ordered Hf0.5Ti0.5O2 in C2/m by PBEsol → a 10.77 Å, length of lattice vector b 3.885 Å, unit-cell parameter c 7.753 Å, crystal density 6.377 g/cm^3, mean NN distance 1.961 Å, β (conventional cell) 111.2 deg; vs experiment: Hf0.5Ti0.5O2 (Pbcn): density 7.21 g/cm³
HfSn3O8 in Cmmm, Bi substituting for Sn (site 1 of 2), 1 in 6 by r²SCAN → a 6.823 Å, length of lattice vector b 6.825 Å, unit-cell parameter c 6.512 Å, average of the 6 shortest interatomic distances from the doping site 2.210 Å, atomic volume change ΔΩ/Ω0 3.294 %
Zr3N4 in I41/amd, C-on-N substitution (CN), substitution level 1/16 by PBE → a 6.490 Å, unit-cell parameter c 9.187 Å, average of the 4 shortest interatomic distances from the doping site 2.236 Å, atomic volume change ΔΩ/Ω0 0.652 %
LiAg3Cl4 in P-43m, Mg-on-Ag substitution (MgAg), 8.33% Mg doping by PBE → a 5.923 Å, average of the 4 shortest interatomic distances from the doping site 2.388 Å, atomic volume change ΔΩ/Ω0 0.421 %
YSc2AlN4 in P2/m, Sr-on-Y substitution (SrY), substitution level 1/4 by PBEsol → a 5.544 Å, length of lattice vector b 3.190 Å, unit-cell parameter c 5.579 Å, average of the 6 shortest interatomic distances from the doping site 2.399 Å, atomic volume change ΔΩ/Ω0 1.578 %
ordered Ge0.75Si0.25 in P3m1, Ga-on-Ge substitution (GaGe) (site 2 of 6), substitution level 1/24 by PBE → a 4.010 Å, unit-cell parameter c 13.20 Å, average of the 4 shortest interatomic distances from the doping site 2.440 Å, atomic volume change ΔΩ/Ω0 0.162 %
TaVH in Cm, Nb-on-Ta substitution (Nb_Ta) (3-fold site), 25% Nb doping by PBEsol → a 9.127 Å, length of lattice vector b 6.387 Å, unit-cell parameter c 6.278 Å, average of the 3 shortest interatomic distances from the doping site 2.058 Å, atomic volume change ΔΩ/Ω0 -0.100 %
ordered Zr0.5Ti0.5O2 in P21212 by PBE → a 4.766 Å, length of lattice vector b 5.132 Å, unit-cell parameter c 5.704 Å, crystal density 4.835 g/cm^3, mean NN distance 1.967 Å, shortest interatomic distance 1.899 Å; vs experiment: Zr0.5Ti0.5O2 (orthorhombic, Pbcn): density 5.15 g/cm³ (theoretical density from unit cell)
ordered Sn0.5Ge2.5N4 in R-3m, O-on-N substitution (ON) (next to 4 Ge), substitution level 1/16 by LDA → a 5.867 Å, unit-cell parameter c 14.73 Å, average of the 4 shortest interatomic distances from the doping site 2.077 Å, atomic volume change ΔΩ/Ω0 1.620 %
BaAlGe in P-6m2, at a (0001) biaxial strain of +2.25%, indices referred to the ordered structure's axes by PBE → a 4.482 Å, unit-cell parameter c 5.108 Å; vs experiment: unstrained BaAlGe (P-6m2): a = 4.351, c = 5.14 Å (experimental lattice constant quoted from Evans et al.)
HfSSe, two-dimensional crystal, at an in-plane biaxial strain of +2.4% by PBEsol → a 3.754 Å, geometric thickness (center to center of the outermost atoms) 2.913 Å
Cd2Zn5O7 in R3m by PBE → a 3.343 Å, unit-cell parameter c 58.55 Å
TlPbI3 in Cmcm, In-on-Pb substitution (InPb), substitution level 1/6 by r²SCAN → a 4.649 Å, length of lattice vector b 15.18 Å, unit-cell parameter c 11.86 Å, average of the 6 shortest interatomic distances from the doping site 3.144 Å, atomic volume change ΔΩ/Ω0 -1.236 %
NbMoS4 in P-6m2, N-on-S substitution (NS) (next to 3 Nb), substitution level 1/16 by PBE+D3(BJ) → a 3.209 Å, unit-cell parameter c 11.99 Å, average of the 3 shortest interatomic distances from the doping site 2.011 Å, atomic volume change ΔΩ/Ω0 -0.783 %
PdNi4 in R-3m by PBEsol → a 2.545 Å, unit-cell parameter c 30.48 Å, crystal density 9.942 g/cm^3, mean NN distance 2.454 Å, shortest interatomic distance 2.431 Å
ordered In0.8Al0.2P in Imm2 by PBE → a 4.145 Å, length of lattice vector b 20.74 Å, unit-cell parameter c 5.860 Å, crystal density 4.227 g/cm^3, mean NN distance 2.498 Å, shortest interatomic distance 2.386 Å
ZnSb2O4 in P42/mbc, Cd substituting for Zn, 1 in 4 by PBE → a 8.809 Å, unit-cell parameter c 6.144 Å, average of the 6 shortest interatomic distances from the doping site 2.298 Å, atomic volume change ΔΩ/Ω0 3.807 %
Au3Mg2 in P-3m1, Pb-on-Mg substitution (PbMg), 25% Pb doping by PBEsol → a 4.534 Å, unit-cell parameter c 5.704 Å, average of the 11 shortest interatomic distances from the doping site 3.137 Å, atomic volume change ΔΩ/Ω0 3.712 %
LaAuIn in P-62m by PBEsol → a 7.716 Å, unit-cell parameter c 4.273 Å; vs experiment: a = 7.727, c = 4.315 Å (Fe2P type, X-ray powder diffraction)
corundum-type In2O3 in R-3c, Cd-on-In substitution (CdIn), substitution level 1/12 by PBEsol → a 5.528 Å, unit-cell parameter c 14.59 Å, average of the 6 shortest interatomic distances from the doping site 2.271 Å, atomic volume change ΔΩ/Ω0 0.668 %
ZrSiO4 in I41/amd, Cl substituting for O, 1 in 24 by PBE → a 6.779 Å, unit-cell parameter c 6.082 Å, average distance from the dopant site to its nearest neighbor 2.061 Å, atomic volume change ΔΩ/Ω0 3.972 %
ordered CdS0.5Se0.5 in P3m1, P-on-S substitution (PS), substitution level 1/9 by PBE → a 4.287 Å, unit-cell parameter c 7.026 Å, average of the 4 shortest interatomic distances from the doping site 2.525 Å, atomic volume change ΔΩ/Ω0 0.059 %
ordered PtGe0.5Si0.5 in Pmc21 by PBEsol → a 3.665 Å, length of lattice vector b 6.006 Å, unit-cell parameter c 5.654 Å
TaWN2 in Pmm2, Ti-on-Ta substitution (TiTa), substitution level 1/8 by PBEsol → a 2.847 Å, length of lattice vector b 2.885 Å, unit-cell parameter c 4.990 Å, average of the 6 shortest interatomic distances from the doping site 2.186 Å, atomic volume change ΔΩ/Ω0 -0.777 %